Computed values

With SevenNet-0 (machine-learned potential), we obtain for the (100) surface of CaZn2Si2 in Imm2 (8.2 Å film) a specific surface energy of 0.53 J m-2.
With LDA, we obtain for a C_N center in a sheet of BrNZr (1 in 8) (remark: doubtful) a total spin magnetic moment of the cell of 0.107 Bohr magnetons and a highest spin moment of any atom of 0.023 Bohr magnetons.
With PBE, we obtain for MnP-type CrP in Pnma a V/N of 12.1 A^3/atom. Measurements on it find a volume of 12.47 Å³/atom (diffraction).
With PBEsol, we obtain for rhombohedral GeN₈Si₃SnZr in R3m, #160 (remark: doubtful) a mean high-frequency relative permittivity of 7.648 and a mean long-wavelength refractive index of 2.766.
Calculations on SnGe3Si2N8 in Pm with PBE yield a theoretical widest DOS gap near the Fermi level EF of 2.251 eV and a theoretical HOMO-LUMO energy gap ΔEHL of 2.251 eV.
With AM05, we obtain for monoclinic Cd₂Mg₂S₃Te in Pm, #6 a theoretical energy band gap of 1.18 eV.
Calculations on a (112̄0)-oriented surface of rhombohedral B₃InP₂Sb₂ in R3m, #160 (9.3 Å film) with PBE+D3(BJ) yield a theoretical energy band gap of 0.40 eV.
Calculations on GaAlNAs in R3m with PBEsol yield a cell length a of 3.501 Å, a lattice constant c of 18.11 Å, a crystal density of 4.812 g/cm³, an average distance from each atom to its closest neighbor of 2.087 Å and a shortest nearest-neighbor distance of 1.975 Å.
Calculations on orthorhombic lanthanum copper platinum oxide (La₄CuPtO₈) in Cmmm, #65 with PBEsol yield an E_f of -2.69 eV/atom.
Calculations on a (100)-oriented surface of orthorhombic CdSSe₄Zn₄ in Imm2, #44 (8.0 Å film) with PBEsol yield a theoretical energy band gap of 1.85 eV.
Calculations on a neutral Pt vacancy (11-fold site) in Pt2Ge in P31m (27-atom cell, Pt-rich) with PBEsol yield an energy of formation of 0.34 eV.
With r²SCAN, we obtain for an As_N center (site 2 of 4) in rhombohedral gallium aluminum nitride (Ga₅AlN₆) in R3, #146 (1 in 24) a substitutional energy of 3.41 eV.